Computed values

formula  symmetry  case  experiment  functional  remark  result
2H-silicon  -  +0.5% biaxial strain in the (10-10) plane  unstrained Si (Si(IV), hexagonal hP4, P63/mmc): a = 3.8, c = 6.28 Å (293 K, metastable phase); unstrained Si (phase not stated): density 2.33 g/cm³ (77 K)  PBE  -  cell length c 6.394 Å; density 2.267 g/cm^3; average nearest-neighbour interatomic distance 2.364 Å; shortest Si–neighbor distance in the first coordination shell 2.364 Å; largest Si–ligand distance in the first coordination shell 2.390 Å; out-of-plane strain normal to (10-10) -0.223 %
tetragonal Cd<sub>2</sub>CeIn<sub>3</sub>Rh  P-4m2  +1% biaxial strain in the (100) plane  -  PBEsol  -  cell length c 7.510 Å; density 8.465 g/cm^3; average nearest-neighbour interatomic distance 2.861 Å; shortest Rh–neighbor distance in the first coordination shell 2.694 Å; largest Rh–ligand distance in the first coordination shell 2.773 Å; out-of-plane strain normal to (100) -0.716 %
tetragonal Pb<sub>2</sub>ZrTiO<sub>6</sub> (PZT 50/50)  P4mm  -  -  PBE  doubtful  cell length c 8.911 Å
tetragonal lead titanium oxide  -  -1.5% biaxial strain in the (110) plane  unstrained PbTiO3 (P4mm): a = 3.901, c = 4.15 Å (300 K, synchrotron powder XRD)  PBEsol  doubtful  cell length c 4.130 Å